Simulation summary

According to DFT-r2SCAN, Ag3Rh (space group P-6m2) (remark: without LO-TO splitting) has an ω_max(Γ) of 191 1/cm.

According to DFT-PBEsol, inverse perovskite Ti3InC has a Poisson's ratio from the Hill-averaged bulk and shear moduli of 0.240, a polycrystalline P-wave velocity of 6.943 km/s, an aggregate shear-wave velocity V_S of 4.060 km/s and a Debye temperature derived from elastic moduli of 545.8 K.

According to DFT-PBEsol, hexagonal lanthanum oxide (space group No. 164) (-3.6% uniaxial strain along [0001]) has a lowest ω_opt(Γ) (< 0 if imaginary) of 108.5 1/cm, a lattice thermal conductivity at 300 K, averaged over x, y and z of 5.108 W m⁻¹ K⁻¹, a lattice thermal conductivity κ_⊥ (normal to c) at 300 K of 4.747 W m⁻¹ K⁻¹, a lattice contribution to the c-axis thermal conductivity at 300 K of 5.830 W m⁻¹ K⁻¹ and an average κ_L at 300 K (isotopically pure) of 5.109 W m⁻¹ K⁻¹.

According to PET-OMAD-S (machine-learned potential), L12 AuCu3 (space group Pm-3m) (at 8 GPa) has a cell volume per atom of 12.2 Å³ per atom. Experiment gives AuCu3 (Pm-3m) at ambient pressure a volume of 13.08 Å³/atom (diffraction).